DFT results

Within MACE-MPA-0 (machine-learned potential), MgPbCdZnTe4 (P2/m) (using the MgPbCdSnTe4 cell parameters) (remark: without LO-TO splitting) is found to have a highest zone-center phonon of 242 cm⁻¹. Na2BaSrP2 (P-4m2) was studied in HISS (remark: without LO-TO splitting), where its highest zone-center phonon equals 235 cm⁻¹. Experiment gives Te (crystalline tellurium (helical chains), P3121) at ambient pressure a highest zone-centre phonon of 144 cm⁻¹ (Raman spectroscopy). Te (P3121) (at 0.5 GPa) was studied in LDA (remark: without LO-TO splitting), where its highest zone-center phonon equals 125 cm⁻¹. HfMoS4 (Pm) was studied in HSE06+D3(BJ) (remark: without LO-TO splitting), where its highest zone-center phonon equals 420 cm⁻¹. Within SevenNet-l3i5 (machine-learned potential), Zr2Ni2Sn (Cmmm) (under biaxial strain of +1.5% in the (010) plane, other dimensions fixed) (remark: without LO-TO splitting) is found to have a highest zone-center phonon of 222 cm⁻¹. Cu3Au-type TiIr3 was studied in r²SCAN (remark: without LO-TO splitting), where its highest zone-center phonon equals 209 cm⁻¹. Within r²SCAN, Sr2PdPtGe6 (Amm2) (remark: without LO-TO splitting) is found to have a highest zone-center phonon of 234 cm⁻¹. BAl4Sb5 (I-4) was studied in PBEsol (remark: without LO-TO splitting), where its highest zone-center phonon equals 517 cm⁻¹.